Computed values

| compound | symmetry | system | theory | theoretical minimum direct energy gap [eV] | experiment |
|---|---|---|---|---|---|
| tetragonal perovskite HfSrO₃ | - | +0.75% uniaxial deformation along [100] | HSE06@PBE | 5.834 | HfSrO3 (Pnma): band gap = 6.1 eV (film, spectroscopic ellipsometry) |
| rock-salt MgS | Fm3̄m, no. 225 | -1.5% uniaxial deformation along [001], cell otherwise fixed | LDA | 3.693 | - |
| HfGe₃O₈ | Cmmm, no. 65 | (001)-plane biaxial strain: -3.6% | HSE06@PBE | 4.166 | - |
| fluorite TiO₂ | - | - | AM05 | 1.813 | TiO2 (anatase, I41/amd): smallest direct gap = 3.5 eV |
| double perovskite NbScBa₂O₆ | - | - | PBE | 2.728 | - |
| ordered GaP₀.₂As₀.₈ | R3m, no. 160 | - | PBE0 | 2.303 | GaP0.2As0.8 (alloy, F-43m): band gap = 1.62 eV (300 K) |
| epsilon-GaTe | - | - | HSE06@PBE | 1.032 | GaTe (P63/mmc): smallest direct gap = 1.45 eV (film, optical transmission) |
| ordered PbZr₀.₅Hf₀.₅O₃ | P4/mmm, no. 123 | - | mBJ | 3.483 | - |
| ZrO2 | Pa-3 | at 8 GPa | r²SCAN | 4.570 | ZrO2 (monoclinic, P21/c) at ambient pressure: smallest direct gap = 5.3 eV (electron energy loss spectroscopy) |
| Sn2S3Se | P3m1 | - | PBE+D3(BJ) | 1.052 | - |
| Sn₃TiS₄Se₄ | Cm, no. 8 | +1.5% uniaxial deformation along [100] | SCAN | 0.361 | - |
| lutetium tantalum oxide (LuTaO₄) | P4̄m2, no. 115 | - | rSCAN | 3.170 | - |